DFT results

r2SCAN meta-GGA gives cubic C3Lu2Sc2 (space group I2_13) an average volume per atom of 14.7 Å^3/atom. r2SCAN+rVV10 gives C (space group Fd-3m) an average volume per atom of 5.6 Å^3/atom. Experimentally, it has a volume of 5.67 Å³/atom (303 K, diffraction). r2SCAN meta-GGA predicts that rhombohedral CrGaO3 (space group R3c) has an average volume per atom of 9.7 Å^3/atom. r2SCAN meta-GGA gives orthorhombic Ag6BiSn (space group Pmm2) an average volume per atom of 19.7 Å^3/atom. r2SCAN meta-GGA gives rhombohedral As2BaO8Sr2 (space group R-3m) an average volume per atom of 14.4 Å^3/atom. r2SCAN meta-GGA predicts that trigonal PS2Sc2Tl (space group P-3m1) has an average volume per atom of 21.8 Å^3/atom. r2SCAN+rVV10 predicts that tetragonal ordered Mg0.5Zn0.5In (space group P4/mmm) has an average volume per atom of 20.8 Å^3/atom. r2SCAN meta-GGA gives orthorhombic O3SrZn2 (space group Imm2) an average volume per atom of 13.2 Å^3/atom. HSE06 hybrid DFT gives tetragonal LaNO2Si (space group P4/mmm) an average volume per atom of 10.2 Å^3/atom. As measured, LaNO2Si (P63/mcm) has a volume of 14.73 Å³/atom (diffraction). r2SCAN+rVV10 gives cubic InNbRu2 (space group Fm-3m) an average volume per atom of 15.8 Å^3/atom. r2SCAN+rVV10 predicts that Li3MgV4Co5Ge5 (space group Imm2) has an average volume per atom of 12.4 Å^3/atom. r2SCAN meta-GGA predicts that wurtzite magnesium selenide has an average volume per atom of 26.2 Å^3/atom. r2SCAN meta-GGA predicts that tetragonal Al5CuRe8 (space group P4mm) has an average volume per atom of 14.1 Å^3/atom. r2SCAN meta-GGA gives Gd3PtP3 (space group P63/mmc) an average volume per atom of 21.9 Å^3/atom. r2SCAN+rVV10 predicts that CdInSeI (space group R3m) has an average volume per atom of 33.8 Å^3/atom. r2SCAN+rVV10 predicts that monoclinic AgIn2NaSe4 (space group P2/c) has an average volume per atom of 22.8 Å^3/atom. r2SCAN meta-GGA predicts that orthorhombic Cu3InO7Pb2 (space group Pmmm) has an average volume per atom of 12.5 Å^3/atom. r2SCAN+U predicts that Fe3InO6 (space group Ia-3) has an average volume per atom of 11.1 Å^3/atom. PBE0 gives MoBO3 (space group R-3c) an average volume per atom of 10.0 Å^3/atom. r2SCAN+rVV10 predicts that trigonal AgScTe2 (space group P3m1) has an average volume per atom of 28.8 Å^3/atom. GGA-PBEsol predicts that ScTiOs2 (space group Fm-3m) has an average volume per atom of 15.1 Å^3/atom. r2SCAN meta-GGA predicts that hexagonal Al3Ca3Si5Sr (space group P-6m2) has an average volume per atom of 22.4 Å^3/atom. r2SCAN meta-GGA predicts that orthorhombic aluminum tantalate (space group Cmmm) has an average volume per atom of 10.3 Å^3/atom. When AlTaO4 (C2/m) is measured, the volume is 11.73 Å³/atom (diffraction). r2SCAN+U gives monoclinic CuLa2O6Sc (space group P2_1/c) an average volume per atom of 12.5 Å^3/atom. HSE06 hybrid DFT gives cubic LiMoO2 (space group F-43m) an average volume per atom of 8.9 Å^3/atom. r2SCAN+rVV10 predicts that rhombohedral MoPt3Sb12 (space group R-3) has an average volume per atom of 26.1 Å^3/atom. r2SCAN meta-GGA gives cubic InSnTa6 (space group Pm-3) an average volume per atom of 18.6 Å^3/atom. HSEsol gives rhombohedral AlAsCdGe3SSi3 (space group R3m) an average volume per atom of 21.9 Å^3/atom. HSE06 hybrid DFT gives orthorhombic B4LaW (space group Pbam) an average volume per atom of 11.4 Å^3/atom. r2SCAN meta-GGA gives CoZn3 (space group P-6m2) an average volume per atom of 13.0 Å^3/atom. r2SCANh gives Ca3HgTi4O12 (space group P42mc) an average volume per atom of 11.2 Å^3/atom. r2SCAN+rVV10 gives monoclinic B6Be3O15Y2 (space group Cc) an average volume per atom of 8.0 Å^3/atom.